| Crystal | Space group | Case | Method | Remark | Highest zone-center phonon [cm⁻¹] | lab value |
|---|---|---|---|---|---|---|
| LaTeO3F | P-1 | -0.5% uniaxial strain along [100] | DFT (PBEsol) | without LO-TO splitting | 759 | - |
| Pd2AlGa | P4/mmm | - | DFT-LDA | without LO-TO splitting | 262 | - |
| In2AlP2As | I-4m2 | +1.6% biaxial strain in the (001) plane | r2SCAN meta-GGA | without LO-TO splitting | 389 | - |
| AgAuBr2Cl2 | P-1, #2 | (001) plane strained biaxially by -4.5%, remaining dimensions unchanged | PET-MAD-S 1.6+D3(BJ) (machine-learned potential) | without LO-TO splitting | 345 | - |
| Li2TeI6 | R-3, #148 | - | r2SCAN+D3(BJ) | without LO-TO splitting | 236 | - |
| MgCdH2O2F2 | Pm | - | r2SCAN+D3(BJ)-ATM | without LO-TO splitting | 3631 | - |
| MgNbZnNi | F-43m, #216 | - | SevenNet-l3i5 (machine-learned potential) | without LO-TO splitting | 280 | - |
| MgHfPtZn | F-43m, #216 | at 15 GPa | optPBE-vdW | without LO-TO splitting | 302 | - |
| barium hexafluoropalladate | Fm-3m, #225 | - | SevenNet-0 (machine-learned potential) | without LO-TO splitting | 583 | - |
| InGa3AsSb3 | R3m, #160 | (0001)-plane biaxial strain: -4.5% | r2SCAN meta-GGA | without LO-TO splitting | 258 | - |
| MgPb2I6 | C2/m, #12 | ε_[010] = -1.5%, uniaxial | PET-MAD-S 1.6+D3(BJ) (machine-learned potential) | without LO-TO splitting | 208 | - |
| Mg2Cd3Se5 | R-3m | +5.4% shear strain between [1-100] and [11-20] | HSE06 hybrid DFT | without LO-TO splitting | 303 | - |
| ZrIr2SSe5 | Cm, #8 | at 3 GPa | rVV10 | without LO-TO splitting | 318 | - |
| cadmium telluride | - | +1.6% uniaxial deformation along [110], cell otherwise fixed | HSE06 hybrid DFT | without LO-TO splitting | 133 | unstrained CdTe (F-43m): highest zone-centre phonon = 141 cm⁻¹ (Raman scattering) |
| CdZn4Se5 | R3m, #160 | (0001)-plane biaxial strain: -0.75% | DFT (PBEsol) | without LO-TO splitting | 240 | - |
| TiFeCoAl | F-43m | - | DFT (PBEsol) | without LO-TO splitting | 364 | - |